Computed values

DFT-HSE06 run on Al1 Cu1 S1 Se1 (space group I212121, No. 24) finished: volume = 20.2 Å³ per atom
DFT-r2SCAN run on LuNi5 intermetallic (space group P6/mmm, No. 191) finished: volume = 12.9 Å³ per atom; vs measured: volume 13.39 Å³/atom (diffraction)
DFT-HSE06 run on In4 Mg1 N4 O1 (space group Imm2, No. 44) finished: theoretical least direct gap = 0.75 eV, theoretical band gap with spin-orbit coupling = 0.75 eV
DFT-r2SCAN run on Ag21 B1 Cd3 O32 Si7 (space group R3, No. 146) finished: density = 6.62 g/cm³, energy above competing phases = 49 meV/atom, cohesive energy = 4.28 eV/atom, states at Fermi level = 0.33 per eV per atom
RPA, on RPBE's structures run on Zr2CuBi3 intermetallic (space group P-4m2, No. 115), (001) slab, sites: 1 finished: adsorption energy of H in the RPA = -0.33 eV, adsorption energy of Cl in the RPA = -0.85 eV, adsorption energy of H less that of Cl in the RPA = 0.51 eV
DFT-r2SCAN run on Ag2BeSiSe4 (space group I-4) finished: density = 5.29 g/cm³, energy above competing phases = 17 meV/atom, cohesive energy = 3.52 eV/atom
DFT-HSE06 run on Ca5V3O13 (space group P63/m) finished: formation energy = -2.86 eV per atom
DFT-r2SCAN run on Li1 Mg1 O16 Sn2 Ta3 W1 (space group Cmm2, No. 35) finished: formation energy = -2.64 eV per atom